| crystal | space group | case | method | result | measured |
|---|---|---|---|---|---|
| YScO₂(O₂) | No. 8 | - | DFT-r2SCAN | volume 11.7 Å³ per atom | - |
| La2S3 | Pnma | - | r2SCAN+rVV10 | density 4.98 g/cm³; energy above competing phases -77 meV/atom; cohesive energy 6.08 eV/atom | density = 5 g/cm³ (orthorhombic); La2S3 (phase not stated): cohesive energy = 6.04 eV per atom (heats of formation) |
| CdP₂ | No. 98 | temperature: 300 | Boltzmann equation in PET-MAD, on a structure that the potential relaxed and DFT didn't | share of the lattice thermal conductivity that is tunnelling between modes at 300 K by the Boltzmann equation in a learned potential 1.52 %; share of the heat-carrying phonons' scattering that is by four-phonon collisions at 300 K by the Boltzmann equation in a learned potential 8.1 %; free path beyond which half of the heat is carried at 300 K by the Boltzmann equation in a learned potential 80.1 nm; lattice thermal conductivity along a at 300 K by the Boltzmann equation in a learned potential 3.98 W/(m K); lattice thermal conductivity along b at 300 K by the Boltzmann equation in a learned potential 3.98 W/(m K); lattice thermal conductivity along c at 300 K by the Boltzmann equation in a learned potential 6.52 W/(m K) | CdP2 (P43212): thermal conductivity = 15 W/(m K) (single crystal, 300 K) |
| La₄BiHO₃Te | No. 25 | temperature: 300 | DFT-r2SCAN | lattice thermal conductivity along c at 300 K by the Boltzmann equation in r2SCAN 1.23 W/(m K) | - |
| Ti₂CN(101̄4) surface | No. 166 | - | DFT-r2SCAN | surface energy 1.57 J/m² | - |
| Sr₂AlRhO₆ | No. 186 | - | DFT-r2SCAN | formation energy -2.39 eV per atom | - |
| Zn₃InPS₃ | No. 160 | temperature: 300 | Boltzmann equation in PET-MAD, on a structure that the potential relaxed and DFT didn't | share of the lattice thermal conductivity that is tunnelling between modes at 300 K by the Boltzmann equation in a learned potential 1.00 %; share of the heat-carrying phonons' scattering that is by four-phonon collisions at 300 K by the Boltzmann equation in a learned potential 13.0 %; free path beyond which half of the heat is carried at 300 K by the Boltzmann equation in a learned potential 305.6 nm; lattice thermal conductivity along a at 300 K by the Boltzmann equation in a learned potential 17.91 W/(m K); lattice thermal conductivity along b at 300 K by the Boltzmann equation in a learned potential 17.91 W/(m K); lattice thermal conductivity along c at 300 K by the Boltzmann equation in a learned potential 18.21 W/(m K) | - |
| LaCo3O6 | Cmcm | - | DFT-r2SCAN | magnetic moment 0.00 μB per atom | - |
| Fe₃O₄ | No. 74 | - | r2SCAN+U | volume 10.7 Å³ per atom | Fe3O4 (Fd-3m): volume = 10.58 Å³/atom (293 K, diffraction) |
| Bi2TeS2 | R3m | - | DFT-r2SCAN | volume 29.9 Å³ per atom | - |
| InAl₃Bi₃As | No. 160 | - | DFT-r2SCAN | magnetic moment 0.00 μB per atom | - |
| LiCa₂C₆S₂ | No. 160 | - | DFT-PBEsol | computed band gap 0.00 eV | - |
| triclinic BiNiO₃ | - | - | HSE06, on the structure from r2SCAN+U, of the electrons alone, at long wavelengths | refractive index 2.586; birefringence 0.175 | - |
| LiZnAlS₃ | No. 9 | - | DFT-r2SCAN | hydrostatic piezoelectric coefficient 0.5 pC/N; largest piezoelectric shear coefficient 6.0 pC/N; largest coupling of a shear thickness vibration 1.6 %; sensing figure of a clamped film 4.0 GV/m | - |
| Ca₂Sn₃O₈ | No. 166 | - | r2SCAN+rVV10 | shear modulus 56 GPa; Young's modulus 145 GPa | - |
| TiSF | No. 59 | - | r2SCAN+rVV10 | magnetic moment 0.00 μB per atom | - |